With r2SCAN+rVV10, we obtain for SrTiO₃ crystallized in a perovskite lattice ((001) epilayer with -2% biaxial strain, sp. gr. I4cm, pseudocubic a ≤ b) (remark: not checked against measurements) an a of 3.819 Å, a lattice constant b of 3.819 Å, a c-axis length of 3.985 Å, a formula unit volume Vfu of 58.12 Å^3 and a mean interoctahedral B–X–B bond angle of 170.0 °. Calculations on ZrGa2-type Al₂Ti (a < b setting) with DFT-PBEsol yield an a of 3.9009 Å, a lattice constant b of 12.0533 Å and a c-axis length of 3.9702 Å. As measured, Al2Ti (Cmmm) has a = 3.959, b = 12.094 Å (diffraction, on the paper's own axes). Calculations on Al₀.₆₇Sc₀.₃₃N with 8.33% cation-site La doping in the layered-hexagonal (h-BN-type) phase, layers held planar (epitaxially strained to the (0001) plane of the wurtzite phase at +2% biaxial strain, single Al₂₈Sc₁₆La₄N₄₈ SQS) with DFT (LDA) (remark: not checked against measurements) yield a lattice constant a of 3.374 Å and a unit-cell parameter c of 4.502 Å. Calculations on rocksalt-structured AlN with substitutional Sc at a cation fraction of 58.3% (cell and ions relaxed to zero stress, single Sc₂₈Al₂₀N₄₈ SQS cell) with DFT (r2SCAN) yield a lattice constant a of 4.333 Å. With hybrid DFT (HSE06), we obtain for wurtzite ZnO with 25% Sr on the cation sublattice (cell and ions relaxed to zero stress, single Zn₃₆Sr₁₂O₄₈ SQS cell) (remark: not checked against measurements) a lattice constant a of 3.426 Å and a unit-cell parameter c of 5.387 Å. With r2SCAN+rVV10, we obtain for wurtzite AlN with 41.7% Cr on the cation sublattice (cell and ions relaxed to zero stress, single Al₂₈Cr₂₀N₄₈ SQS cell) (remark: not checked against measurements; an electronic state is unsure) a lattice constant a of 3.199 Å and a unit-cell parameter c of 4.837 Å. With r2SCAN+rVV10, we obtain for AlN with 33.3% cation-site Sc doping in the layered-hexagonal (h-BN-type) phase, layers held planar (epitaxially strained to the (0001) plane of the wurtzite phase at +1% biaxial strain, single Al₃₂Sc₁₆N₄₈ SQS) (remark: not checked against measurements) a lattice constant a of 3.294 Å and a unit-cell parameter c of 4.437 Å. With r2SCAN+rVV10, we obtain for rutile TiO2 with 4 La for Ti and 2 O vacancies in 8 formula units (lowest arrangement found, stress-free, space group Cc, the ideal rutile cell's axes a ≤ b) (remark: not checked against measurements; the rutile cell is probably only metastable; the rutile cell is partly reconstructed) an a of 4.849 Å, a lattice constant b of 4.849 Å, a c-axis length of 3.325 Å, a formula unit volume Vfu of 38.75 Å^3 and a max(abs(α − 90°), abs(β − 90°), abs(γ − 90°)) of 7.4 °. Calculations on intermetallic Ni₃Sn (P6₃/mmc) with RPBE yield an a of 5.3622 Å and a c-axis length of 4.2955 Å. Experimentally, it has a = 5.29 Å (hP8). With DFT-PBEsol, we obtain for halite-structured GaN with a cation-site Be occupancy of 6.25% and compensating nitrogen vacancies making up 2.08% of the N sublattice (cell and ions relaxed to zero stress, single Ga₄₅Be₃N₄₇ SQS cell) (remark: not checked against measurements) a lattice constant a of 4.231 Å. With DFT (r2SCAN), we obtain for indium- and lutetium-codoped wurtzite AlN, with 4.17% and 4.17% of cation sites occupied, respectively (cell and ions relaxed to zero stress, single Al₄₄In₂Lu₂N₄₈ SQS cell) (remark: not checked against measurements) a lattice constant a of 3.151 Å and a unit-cell parameter c of 5.031 Å. With DFT-PBEsol, we obtain for wurtzite GaN with Y on 33.3% of the cation sites ((0001) film at -1% biaxial strain, one quasi-random Ga32Y16N48 cell) (remark: not checked against measurements) a lattice constant a of 3.363 Å and a unit-cell parameter c of 5.352 Å. Calculations on Mg/Ti co-doped zinc-blende GaN (16.7% Mg and 16.7% Ti, as fractions of cation sites) (cell and ions relaxed to zero stress, single Ga₃₂Mg₈Ti₈N₄₈ SQS cell) with DFT (LDA) (remark: not checked against measurements) yield a lattice constant a of 4.502 Å. With r2SCAN+rVV10, we obtain for polar orthorhombic (Pca21) Hf₀.₅Zr₀.₅O₂ with Lu on 6.25% of the cation sites and compensating vacancies on 1.56% of the O sites (cell and ions relaxed to zero stress, single Hf₁₅Zr₁₅Lu₂O₆₃ SQS cell) (remark: not checked against measurements) a lattice constant a of 5.255 Å, a b of 5.051 Å and a unit-cell parameter c of 5.086 Å. With DFT-PBEsol, we obtain for zinc blende GaN doped with 2.08% B on the cation sites (cell and ions relaxed to zero stress, single Ga₄₇BN₄₈ SQS cell) (remark: not checked against measurements) a lattice constant a of 4.479 Å. Calculations on the tantalum nitride TaN (P-6m2) (isostructural with WC) with DFT-PBEsol yield an a of 2.925 Å and a c-axis length of 2.872 Å.